PBE+D3(BJ) predicts that 4H-silicon carbide (initially P63mc, polymorph 1) has a calculated minimum vertical band gap of 3.343 eV. Measurements on SiC (3C, F-43m) find a smallest direct gap of 6.0 eV (298 K).
vdW-DF-cx gives Zr3Pb2CaO9 (P4mm) (-0.5% equibiaxial strain in (001)) a calculated minimum vertical band gap of 3.190 eV.
DFT (PBEsol) gives YScGaN3 (Cm) (-3% biaxial strain in the (001) plane) a calculated minimum vertical band gap of 0.650 eV.
DFT (PBEsol) gives ordered Mg0.6Cd0.2Hg0.2S0.2Se0.8 (Pm) (-1.2% equibiaxial strain in (001)) a calculated minimum vertical band gap of 0.636 eV.
hybrid DFT (HSE06) gives ordered Ga0.8Al0.2As (I-4) (-2.4% equibiaxial strain in (001)) a calculated minimum vertical band gap of 1.699 eV. When Ga0.8Al0.2As (alloy, F-43m) is measured, the band gap is 1.76 eV (film, low temperature, -400 mV bias, photocurrent onset).
PBE0@PBE predicts that SnGeO3 (C2/m) (-0.75% equibiaxial strain in (001)) has a calculated minimum vertical band gap of 2.257 eV.
hybrid DFT (HSE06) predicts that HfSn2N4 (Pm) has a calculated minimum vertical band gap of 1.860 eV.
DFT (PBEsol) predicts that Al3PAs2 (P3m1) has a calculated minimum vertical band gap of 2.123 eV.
DFT (PBEsol) predicts that ordered Ba0.5Sr0.5ZrO3 (Pmm2) (-0.75% equibiaxial strain in (001)) has a calculated minimum vertical band gap of 3.515 eV.
DFT (PBE) predicts that zinc pyroarsenate (C2/m) (+0.5% equibiaxial strain in (100)) has a calculated minimum vertical band gap of 2.096 eV.
HSE03 gives W2MoSi6 (C222) (remark: doubtful: the step to a band edge, which was taken from another method's bands, may not hold here) a calculated minimum vertical band gap of 0.838 eV.
HSE06@PBE predicts that ZrSnS3Se (P3m1) (+1.5% biaxial strain in the (0001) plane) has a calculated minimum vertical band gap of 2.003 eV.
GW (G₀W₀@PBE) gives TiSi3Ge4 (P-43m) a calculated minimum vertical band gap of 0.883 eV.
hybrid DFT (HSE06) predicts that LiFeN (P63mc) (-1.5% uniaxial strain along [0001]) has a calculated minimum vertical band gap of 1.510 eV.
mBJ predicts that HfAl2BaO6 (R32) has a calculated minimum vertical band gap of 4.586 eV.
HSE06@PBE gives Hg2Cd4SeS5 (P3m1) a calculated minimum vertical band gap of 1.129 eV.
HSE06@PBE gives Zr2Rb2O5 (P4/mmm) a calculated minimum vertical band gap of 3.629 eV.
DFT (PBEsol) gives ordered Ge0.5Sn0.25Si0.25O2 (Immm) (-0.8% equibiaxial strain in (010)) a calculated minimum vertical band gap of 2.090 eV.
hybrid DFT (HSE06) predicts that CaAl2ZrO6 (R32) has a calculated minimum vertical band gap of 5.274 eV.
GFN1-xTB (tight binding) predicts that ordered Ge0.125Si0.875 (C2/m) (-1.5% equibiaxial strain in (010)) has a calculated minimum vertical band gap of 0.304 eV.
GW (G₀W₀@PBE) gives rutile stannic oxide (P42/mnm) a calculated minimum vertical band gap of 2.020 eV. In the lab, it shows a band gap of 3.5 eV (rutile).
HSE06@PBE predicts that tetragonal magnesium hydride has a calculated minimum vertical band gap of 5.815 eV.
HSE06@PBE gives ordered Mg0.5Zn0.5O (P-4m2) (pressurized to 12 GPa) a calculated minimum vertical band gap of 4.072 eV. When Mg0.5Zn0.5O (alloy, P63mc) is measured, the band gap is 4.5 eV (film).
B3LYP gives rock-salt MgS (Fm-3m) (+2% biaxial strain in the (001) plane) a calculated minimum vertical band gap of 5.130 eV.
GW (G₀W₀@PBE) gives wurtzite GaAs (P63mc) a calculated minimum vertical band gap of 0.904 eV. Experimentally, GaAs (F-43m) has a band gap of 1.35 eV (direct).
rSCAN predicts that ordered CuGa0.5In0.5O2 (P-3m1) has a calculated minimum vertical band gap of 1.444 eV.
DFT (r2SCAN) predicts that ordered Hf0.25Zr0.25Ti0.5O2 (P422) (-4.5% strain along the [110] axis, no transverse cell relaxation) has a calculated minimum vertical band gap of 3.420 eV.
HSE06@PBE predicts that SZO (Imma) has a calculated minimum vertical band gap of 5.570 eV.
DFT (PBE) gives Al2AsSb (R3m) (+2.4% biaxial strain in the (10-10) plane) (remark: doubtful: the gap is so narrow that the bands may be crossed or inverted) a calculated minimum vertical band gap of 0.080 eV.
HSE03 predicts that La2ScAlO6 (P4/mmm) has a calculated minimum vertical band gap of 4.039 eV.
PBEsol0 gives B2NP (P3m1) a calculated minimum vertical band gap of 2.619 eV.
PBE0 gives GaIn2P2As (P3m1) a calculated minimum vertical band gap of 1.568 eV.